Calculated properties

formula	space group	system	experiment	method	remark	result
ordered Hf0.5Zr0.25Ti0.25O2	Pmm2	-	-	r2SCAN+rVV10	-	computed bandgap 3.12 eV
ordered WSe1.5Te0.5	P3m1	(0001)-plane biaxial strain: -0.5%	-	r2SCAN	-	CBM effective mass 0.47 m_e
PbTlBr3	Pm-3m	-	-	MACE-MPA-0 (machine-learned potential)	without LO-TO splitting	top zone-centre optical mode 94 cm^-1
ordered Ba0.5Ca0.5TiO3	P4/mmm	[110] axis strained uniaxially by +0.8%	-	rigid-ion Morse (force field)	-	strain energy E_s 0.611 meV per atom; applied uniaxial stress (σ > 0 for tension) 2.012 GPa
Lu4Ti3O12	R-3	-1% biaxial strain in the (0001) plane	-	SevenNet-0+D3(BJ) (machine-learned potential)	-	strain energy E_s 2.537 meV per atom; mean in-plane stress σ_∥ (positive = tensile) -3.712 GPa
GaB2N2P	P3m1	-	-	PBEsol	-	heat of formation -0.37 eV per atom
WMoS2Se2	P-6m2	-1% biaxial strain in the (0001) plane	-	PBE+D3(BJ)	-	lowest ω_opt(Γ) (< 0 if imaginary) 33.11 cm^-1
Ba3SO6	-	2D slab	-	PBE0@PBE	-	valence band maximum below the vacuum level 5.95 eV
Zn2MgO3	P63mc	3 GPa	-	r2SCAN	-	cell volume per atom 11.6 Å³/atom
nickel disilicide (NiSi2)	I4/mcm	(001)-plane biaxial strain: +0.8%	unstrained NiSi2 (Fm-3m): volume 13.17 Å³/atom (diffraction)	PBEsol	-	cell volume per atom 12.4 Å³/atom
Hf2PbSnO6	Amm2	-	-	vdW-DF	-	heat of formation -2.82 eV per atom
fluorite-type chromium dihydride	-	-	-	PBEsol	not the ground state	magnetic moment 0.22 μ_B/atom
ordered In0.25Ga0.75Se0.75S0.25	P3m1	under biaxial strain of +2% in the (0001) plane, other dimensions fixed	-	optB88-vdW	-	computed direct gap E_g,dir 0.356 eV
germanium diselenide (GeSe2)	Ibam	fixed SiSe2 cell	-	r2SCAN+rVV10	-	reciprocal of the direction-averaged inverse hole effective mass 1.404 m_e
ordered GaP0.2As0.8	R3m	-	-	PET-OMat-S (machine-learned potential)	-	K_0 63 GPa
TiNbBr6	Fm-3m	at 1 GPa	-	PBEsol	-	density of states within about 0.2 eV of the Fermi energy 0.700 states/eV per atom; spin polarization near E_F 1.95 %; maximum atom-resolved spin moment 0.401 Bohr magnetons
Co2Hg3Tl	Fd-3m	-	-	PBE	-	cell volume per atom 19.6 Å³/atom
Sn2ZrBa3O9	P-3m1	-	-	rigid-ion Morse (force field)	-	elastic modulus C44 96.70 GPa
rutile-type CaBr2	P42/mnm	-	-	GLLB-SC	-	reciprocal of the direction-averaged inverse hole effective mass 1.885 m_e
gallium(II) sulfide (GaS)	R-3m	[1-100] axis strained uniaxially by -1%	-	PBE+D3(BJ)	-	lowest ω_opt(Γ) (< 0 if imaginary) 70.02 cm^-1
Mg3Si2GeSb6	P31m	-	-	r2SCAN	-	density of states within about 0.4 eV of the Fermi energy 0.361 states/eV per atom
face-centered cubic aluminum	-	initial symmetry R-3m	bulk modulus 75 GPa (293 K)	EAM (force field)	-	K_0 75 GPa
rutile HfO2	P42/mnm	+1.5% biaxial strain in the (001) plane	-	PBE	-	lowest ω_opt(Γ) (< 0 if imaginary) 95.43 cm^-1
ScLaB2Te6	R-3	-	-	SCAN	doubtful	CBM effective mass 0.78 m_e
NiAs-type MoN	P63/mmc	-4.5% uniaxial strain along [0001]	unstrained MoN (P63mc): volume 10.01 Å³/atom (diffraction)	PET-OMAD-S (machine-learned potential)	-	cell volume per atom 9.6 Å³/atom
indium monoselenide (InSe)	-	2D slab, ε_biax = +2% in plane	-	HSE06	-	computed direct gap E_g,dir 1.855 eV
H2ZrMoO6	R-3	-	-	r2SCAN	-	CBM effective mass 0.68 m_e
AgNa3O	Pm-3m	-	-	r2SCAN	-	heat of formation -0.75 eV per atom
AlGa2GdO6	Cm	-	-	PBEsol	-	magnetic moment 0.70 μ_B/atom
Ru4NbMoTi2	Pmmm	-	-	PBE	-	heat of formation -0.37 eV per atom
thortveitite-type In2Ge2O7	C2/m	+2.4% uniaxial strain along [001]	unstrained In2Ge2O7 (C2/m): band gap 4.43 eV	HSEsol	-	computed bandgap 3.64 eV
AlB2N3	P3m1	-	-	PET-OMAD-S (machine-learned potential)	doubtful: it includes the strain energy of another functional's geometry	heat of formation -0.74 eV per atom